AlBiFe₂O₆ (#146); HSE06 hybrid DFT; calculated lowest direct bandgap 2.727 eV; highest spin moment of any atom 4.120 μB
In₂AlSb₂As (#156), (0001) biaxial strain, ε = +2.4%; PET-MAD-S 1.6 (machine-learned potential); energy difference ΔE with respect to the unstrained lattice 10.86 meV atom⁻¹; average in-plane stress (tensile positive) 2.279 GPa
YScO₃ (#221); CHGNet 0.3.0 (machine-learned potential); volume 13.1 A^3/atom
MoVC₂ (#166); PET-OMat-S (machine-learned potential) (remark: without LO-TO splitting); highest optical phonon frequency at Γ 673 cm^-1
HfSiN2O (Cc); DFT (PBE) (remark: doubtful: it includes the strain energy of another functional's geometry); enthalpy of formation -1.87 eV per atom
TiO2 (Fd-3m), -2.4% uniaxial strain along [001], other dimensions held; DFT (PBE); calculated lowest direct bandgap 3.305 eV; vs experimental value: unstrained TiO2 (anatase, I41/amd): smallest direct gap = 3.5 eV
AlGaP₂ (#156), (0001) biaxial strain, ε = +1%; PBE+D4; mh* (harmonic average over directions) 0.336 m_e
Na9Sn4 (Cmcm), +2% biaxial strain in the (001) plane; r2SCAN meta-GGA; volume 29.0 A^3/atom; vs experimental value: unstrained Na9Sn4 (Cmcm): volume = 28.99 Å³/atom (diffraction)